* trigonal Al2Tl2SSe3 in P3m1, -3% (0001) biaxial strain: r²SCAN perpendicular strain ε_⊥ along the (0001) normal 1.669 %
* monoclinic Cd2HgSe3 in Cc, +1.5% (001) biaxial strain: HSEsol calculated E_g (direct) 0.764 eV, strain energy per atom 3.702 meV per atom, avg. in-plane stress (+ = tension) 1.395 GPa
* Ba2Au4ZnGaIn2 in C222, +2% biaxial strain in the (001) plane: r2SCAN+SOC volume per atom 24.8 Å³/atom
* hcp Ag in P63/mmc, +2% biaxial strain in the (11-20) plane: v2-sregTM near-Fermi-level density of states (DOS, window half-width ≈ 0.2 eV) 0.284 states/eV per atom, ⟨v_F⟩ 13.51 10⁵ m/s
* tetragonal Y4Ir3Pd in P4/mmm: PET-OMat-S (machine-learned potential) volume per atom 20.5 Å³/atom
* rhombohedral Ca2Co3Cu in R-3m: r²SCAN (remark: without LO-TO splitting) top zone-centre optical mode 236 cm⁻¹
* rhombohedral CdInAsS in R3m, using the CdInPS cell parameters: r2SCAN0 calculated E_g (direct) 2.048 eV
* monoclinic CuYO2 in C2/m: PBEsol polycrystalline shear modulus in the Voigt-Reuss-Hill approximation 35.07 GPa, Hill-averaged Young's modulus 96.37 GPa, C11 189.1 GPa, C12 68.35 GPa, C13 94.70 GPa, C33 288.4 GPa
* Ca2Ti2SnSiO10 in C2, +1.5% biaxial strain in the (010) plane: HSE06 (remark: without LO-TO splitting) top zone-centre optical mode 933 cm⁻¹
* ScGeSbTe4 in R3m, +3% biaxial strain in the (0001) plane: TM (remark: doubtful: the gap is so narrow that the bands may be crossed or inverted) calculated E_g (direct) 0.323 eV
* tetragonal Ta2AgAl5 in P4/mmm: PBEsol volume per atom 16.1 Å³/atom
* Rb4SSe in P4/mmm: r²SCAN (remark: doubtful) hole effective mass m_h* harmonically averaged over directions 2.906 mₑ
* Au2Ag8InSb in C2/m: PBEsol (remark: doubtful) near-Fermi-level density of states (DOS, window half-width ≈ 0.4 eV) 0.248 states/eV per atom, AuAg4In–AuAg4Sb mixing energy (Cmmm endmembers as reference) -2.527 meV per atom
* tetragonal MgCu2Ga in P4/mmm, +3.6% [100]/[001] shear strain: HSE06 calculated energy band gap 0.00 eV
* monoclinic BiSb3S6 in Pm: SCAN+rVV10 formation energy per atom -0.30 eV atom⁻¹
* cubic MgYCuGa in F-43m: HSE06 (remark: without LO-TO splitting) top zone-centre optical mode 225 cm⁻¹
* Sr2Ni2OSe2F2 in I4/mmm, at 12 GPa: r2SCAN-L near-Fermi-level density of states (DOS, window half-width ≈ 0.2 eV) 0.515 states/eV per atom
* Mo8FeW in P-1: PBEsol+SOC (remark: not the ground state) net spin moment 0.26 μB/atom
* tetragonal Rh5Cu in P4/mmm, pressure: 16 GPa: HISS near-Fermi-level density of states (DOS, window half-width ≈ 0.2 eV) 0.671 states/eV per atom
* tetragonal La5ScIn2N2 in I4/mmm: HISS near-Fermi-level density of states (DOS, window half-width ≈ 0.4 eV) 0.383 states/eV per atom, polycrystalline shear modulus in the Voigt-Reuss-Hill approximation 51.40 GPa, Hill-averaged Young's modulus 126.4 GPa, largest normal-mode wavenumber at the simulation cell's Brillouin-zone center 430.9 cm⁻¹, Voigt-Reuss-Hill Poisson ratio ν_VRH 0.229, polycrystalline longitudinal elastic wave velocity v_l 4.747 km s⁻¹
* chalcostibite CuSbS2, uniaxial [001] strain of +0.5%: PBEsol lowest zone-center optical phonon frequency (negative if imaginary) 31.07 cm⁻¹, directionally averaged lattice thermal conductivity κ_L at 300 K 3.300 W/m·K, isotopically pure lattice thermal conductivity κ_pure at 300 K, averaged over x, y and z 3.312 W/m·K; vs measured: unstrained CuSbS2 (Pnma): thermal conductivity = 1.5 W/(m K) (300 K)
* FeCoGe4 in Cmmm: HSE06 (remark: doubtful) volume per atom 16.8 Å³/atom
* orthorhombic ordered NbAs0.25P0.75 in Pmm2, -3% (001) biaxial strain: PET-MAD-S 1.6 (machine-learned potential) (remark: without LO-TO splitting) top zone-centre optical mode 388 cm⁻¹
* GaAl4P2As3 in R3m: PET-OMat-S (machine-learned potential) (remark: without LO-TO splitting) top zone-centre optical mode 433 cm⁻¹